First-principles data

Q: What does r2SCAN give for TiCr2AlC2 (space group #194)?
A: The maximum spin moment within an atomic sphere is 1.56 μ_B and the energy by which the best altermagnetic configuration is favored over the best non-altermagnetic one is -72 meV per magnetic atom.

Q: What does r2SCAN give for Y6Co2Zn (space group #71)?
A: The maximum spin moment within an atomic sphere is 1.21 μ_B.

Q: What does r2SCAN give for Hf4MnN2 (space group #63)?
A: The maximum spin moment within an atomic sphere is 2.45 μ_B.

Q: What does r2SCAN give for Mg2In3CrS8 (space group #166)?
A: The maximum spin moment within an atomic sphere is 2.82 μ_B.

Task: estimate the r2SCAN+U+rVV10 result for Na6FeBr2Cl6 (space group #225).
Answer: maximum spin moment within an atomic sphere 3.65 μ_B

Task: estimate the r2SCAN result for Cu2O3 (space group #167).
Answer: maximum spin moment within an atomic sphere 0.83 μ_B, average spin splitting in the highest 1 eV of occupied states 0.068 eV, average spin splitting within 1 eV above the conduction band minimum 0.042 eV and energy by which the best altermagnetic configuration is favored over the best non-altermagnetic one 23 meV per magnetic atom

Q: What does r2SCAN give for Sc2CrTeO8 (space group #65)?
A: The maximum spin moment within an atomic sphere is 1.71 μ_B.

Q: What does r2SCAN+rVV10 give for FeTa2S6 (space group #12)?
A: The maximum spin moment within an atomic sphere is 2.39 μ_B.

Task: estimate the r2SCAN result for Hf2TaMn9 (space group #166).
Answer: maximum spin moment within an atomic sphere 3.17 μ_B

Task: estimate the r2SCAN result for MnCuAu5 (space group #123).
Answer: maximum spin moment within an atomic sphere 4.39 μ_B

Task: estimate the r2SCAN+U result for Ba2Cu2VF12 (space group #2).
Answer: maximum spin moment within an atomic sphere 0.79 μ_B

Q: What does r2SCAN+U give for hematophanite-type Pb4Fe3O8Br?
A: The maximum spin moment within an atomic sphere is 3.88 μ_B.
In experiments on it, the ordered moment is 4.01 μB (for Fe, 10 K, neutron powder diffraction).

Q: What does r2SCAN+U give for inverse spinel NiAl2O4 (space group #74)?
A: The maximum spin moment within an atomic sphere is 1.67 μ_B.

Q: What does r2SCAN give for LaFe2Ga3 (space group #63)?
A: The maximum spin moment within an atomic sphere is 2.55 μ_B and the energy by which the best altermagnetic configuration is favored over the best non-altermagnetic one is -390 meV per magnetic atom.

Q: What does r2SCAN+U give for Sr3CoRuO6 (space group #15)?
A: The maximum spin moment within an atomic sphere is 2.60 μ_B and the energy by which the best altermagnetic configuration is favored over the best non-altermagnetic one is -11 meV per magnetic atom.

Q: What does r2SCAN give for MgCoIr (space group #74)?
A: The maximum spin moment within an atomic sphere is 1.72 μ_B, the average spin splitting in the highest 1 eV of occupied states is 0.217 eV, the average spin splitting within 1 eV above the conduction band minimum is 0.22 eV, the largest transport spin polarization is 75 % and the energy by which the best altermagnetic configuration is favored over the best non-altermagnetic one is 14 meV per magnetic atom.